Compound	Space group	System	Method	Remark	Result	experiment
YIn2GaO6	R3	lattice parameters set to BiIn2GaO6 values	PET-MAD-S 1.6 (machine-learned potential)	-	bulk modulus B 148 GPa	-
Ta2RuFe	P4/mmm	-	PBE	-	total magnetic moment per atom 0.35 μ_B/atom	-
Tl2CoCrF7	Imma	-	PBE+U	-	theoretical k-mesh bandgap (can be wider than the actual bandgap, values under 0.1 eV given as 0) 1.67 eV	-
Pd (palladium)	Fm-3m	biaxially strained by -1% in the (110) plane	r2SCAN	-	V/N 14.9 A^3/atom	unstrained Pd (Fm-3m): volume 14.75 Å³/atom (diffraction)
AlMoRhCo	Pmmm	at 7.5 GPa	PBE	-	total magnetic moment per atom 0.17 μ_B/atom	-
ordered PbHg1.5Zn1.5S4	P3m1	-	PBE	-	formation energy -0.38 eV/atom	-
Pb3Cd2Se5	C2/m	biaxially strained by -2% in the (001) plane	r2SCAN	-	lattice parameter a 12.93 angstrom; unit cell dimension b 5.944 angstrom; unit cell dimension c 9.428 angstrom; calculated density 7.850 g/cm3; average nearest-neighbor distance 2.843 angstrom; shortest bond length from Cd to its first coordination sphere 2.754 angstrom	-
Ba2Pd7Hg3O14	C2/m	+2.4% uniaxial deformation along [001]	PBE	-	DOS within ~0.4 eV of EF 0.196 states/eV per atom; energy relative to the unstrained structure 3.483 meV atom⁻¹; σ (uniaxial, tension positive) 3.215 GPa	-
ReSSe	P-3m1	(0001) biaxial strain, ε∥ = +3%, ε⊥ = 0	r2SCAN+D3(BJ)	-	average nearest-neighbor distance 2.428 angstrom; shortest bond length from S to its first coordination sphere 2.377 angstrom; maximum first-shell S–neighbour separation r_max 2.377 angstrom	-
LuY2O4Cl	P4/mmm	pressurized to 3 GPa	PBE	-	V/N 15.9 A^3/atom	-
WMoS2Se2	P-6m2	-	GFN1-xTB (tight binding)	doubtful: it relaxed to a cell whose proportions differ from the given one's by over 8%; without LO-TO splitting	highest optical phonon frequency at Γ 436 cm⁻¹	-
BaCa2Ti3O9	Cmmm	-	PBEsol	-	calculated density 4.743 g/cm3; average nearest-neighbor distance 2.084 angstrom; lattice parameter a 5.519 angstrom; unit cell dimension b 16.47 angstrom; unit cell dimension c 3.890 angstrom; avg. NN distance at the Ca site (12 neighbors) 2.730 angstrom	-